Computed values

Y$_5$Nb$_2$O$_{12}$ (C2/m, #12) by r2SCAN => density ρ 5.35 g/cc, formation energy with respect to competing phases 17 meV/atom, crystal binding energy relative to isolated atoms 7.14 eV per atom
MgOsB2 (Pnma) by r2SCAN => calculated band gap 0.00 eV
MoGaAl (Cmcm) by HSE06 => cell volume per atom 14.9 Å³/atom
Ti$_2$NbN$_4$(0001) surface (P$\bar{3}$m1, #164) by r2SCAN => r2SCAN energy change on adsorption of H$_2$O without dissociation -0.22 eV
Ta$_2$NbO$_4$(PO$_4$)$_2$F (P2$_1$/c, #14), H in an interstitial position (H$_{i}$) by the study of a defect in HSE06 (with r2SCAN+rVV10's lattice and size correction) => HSE06 formation energy of H_i⁺ at the VBM (H$_2$ gas reference) -2.83 eV
SrLaAlTiO$_6$ (R3, #146) by r2SCAN+U => calculated direct gap E$_g$^dir 3.55 eV, calculated band gap with SOC 3.53 eV
VFe3B4 (Pmm2), (001) surface by r2SCAN => surface formation energy 2.56 J m⁻²
Na$_2$Sc$_5$S$_6$ (R$\bar{3}$m, #166) by r2SCAN+rVV10 => net spin moment 0.00 μB/atom
WIr (Pnma, #62) by r2SCAN => density ρ 20.93 g/cc, formation energy with respect to competing phases 84 meV/atom, crystal binding energy relative to isolated atoms 7.76 eV per atom, electronic density of states at the Fermi level N(E$_F$) 0.55 per eV per atom
Mg$_2$GeO$_4$(001) surface (P4$_1$22, #91) by r2SCAN => surface formation energy 1.28 J m⁻²
Cs$_2$Ba$_3$Mo$_3$Re$_2$O$_{20}$ (I$\bar{4}$2d, #122) by r2SCAN => calculated band gap 3.63 eV
Ga15RuON15 (Cm) by r2SCAN => net spin moment 0.00 μB/atom
Ge$_3$F$_8$ (P2$_1$/c, #14) by HSE06 => calculated band gap 5.87 eV
ZnIn$_2$SiP$_4$ (I$\bar{4}$2m, #121) by r2SCAN+rVV10 => B$_0$ 81 GPa
Zn$_2$V$_2$O$_7$ (P2$_1$/c, #14) by r2SCAN => cell volume per atom 11.7 Å³/atom [experimental value: Zn2V2O7 (C2/m): volume 12.71 Å³/atom (diffraction)]
Na$_2$S·5H$_2$O (Cmcm, #63) by r2SCAN+rVV10 => E$_{ST}$ (hole) 0.65 eV, position of the hole polaron level relative to the valence band edge 1.62 eV
RbBaVSe$_4$ (Pnma, #62) by r2SCAN => modulus of rigidity 13 GPa, tensile modulus 33 GPa
Mo$_5$P$_6$ (P$\bar{6}$m2, #187) by r2SCAN => elongation of the equilibrium morphology 1, Wulff shape flatness 1.35, fractional area of the dominant set of symmetry-equivalent faces on the Wulff polyhedron 37 %, weighted surface energy γ̄ (Wulff shape) 1.95 J m⁻², formation energy of a 5 nm nanoparticle -0.419 eV per atom, particle sphericity from the Wulff construction 0.91
AgCuAl$_2$S$_4$(110) surface (I$\bar{4}$, #82) by r2SCAN+rVV10 => surface formation energy 0.96 J m⁻²
EuHg$_7$GaP$_{15}$ (Cm, #8) by r2SCAN+rVV10 => ΔE$_f$ -0.05 eV per atom
Nb$_9$O$_{21}$(PO$_4$) (I$\bar{4}$, #82), (101) facet by r2SCAN => surface formation energy 0.93 J m⁻²
Bi$_2$O(SeO$_3$)(SeO$_4$) (C2/c, #15) by HSE06+D3 => calculated band gap 4.07 eV
Hf$_8$B$_{16}$H (P3m1, #156) by r2SCAN => density ρ 11.11 g/cc, crystal binding energy relative to isolated atoms 7.05 eV per atom, electronic density of states at the Fermi level N(E$_F$) 0.122 per eV per atom
Co8NiCu6 (P3m1) by r2SCAN => cell volume per atom 11.0 Å³/atom